Calculated properties

According to PBE, ordered Pt3Sb0.5P0.5 (I4mm, no. 107) has an atomic volume of 16.6 Å³ per atom.
At the PBE+D3(BJ) level, ordered TiNCl0.5Br0.5 (Pmm2, no. 25) (-0.75% biaxial strain in the (001) plane) shows an atomic volume of 17.1 Å³ per atom.
At the MACE-MPA-0 (machine-learned potential) level, NiAs-type NiTe (P63/mmc) shows an atomic volume of 18.7 Å³ per atom. As measured, it has a volume of 18.45 Å³/atom (diffraction).
According to PBEsol, defect chalcopyrite cadmium selenogallate has an atomic volume of 25.2 Å³ per atom. When it is measured, the volume is 25.28 Å³/atom (diffraction).
At the PBEsol level, Al3As2Sb (P3m1) shows an atomic volume of 25.0 Å³ per atom.
According to PBE+D3(BJ), HfTe2 (hafnium(IV) telluride) (P-3m1, no. 164) (+2.4% uniaxial strain along [0001]) has an atomic volume of 29.1 Å³ per atom.
According to AM05, Ba2TiSnO6 (P4/mmm, no. 123) (-1% biaxial strain in the (001) plane) has an atomic volume of 13.2 Å³ per atom.
According to PET-OMat-S (machine-learned potential), Zr2HfO6 (I4/mmm) (at 4.5 GPa) has an atomic volume of 10.9 Å³ per atom.
According to optB88-vdW, HfZrTiTe6 (P3m1) (+1.5% biaxial strain in the (0001) plane) has an atomic volume of 31.2 Å³ per atom.
At the MACE-MPA-0+D3(BJ) (machine-learned potential) level, W2S3Se (Cm) (-1% uniaxial strain along [010]) shows an atomic volume of 18.3 Å³ per atom.
According to PBEsol, ScGa3Al2N6 (P3m1, no. 156) has an atomic volume of 11.5 Å³ per atom.
According to PET-MAD-S 1.6 (machine-learned potential), InSbO2S2 (Cmmm) has an atomic volume of 17.4 Å³ per atom.
At the PBE level, YTiSO6 (P312, no. 149) shows an atomic volume of 11.4 Å³ per atom.
At the PBE level, LaAlO3 (lanthanum aluminum oxide) (P3m1, no. 156) shows an atomic volume of 13.8 Å³ per atom. As measured, LaAlO3 (Pm-3m) has a volume of 11.11 Å³/atom (diffraction).
At the MACE-MPA-0 (machine-learned potential) level, GeSb2Te4 (GST-124) (I-4m2, no. 119) shows an atomic volume of 32.1 Å³ per atom.
According to PET-OMat-S (machine-learned potential), ordered Ge1.5Si1.5N4 (R3, no. 146) (+1.5% biaxial strain in the (0001) plane) has an atomic volume of 10.9 Å³ per atom.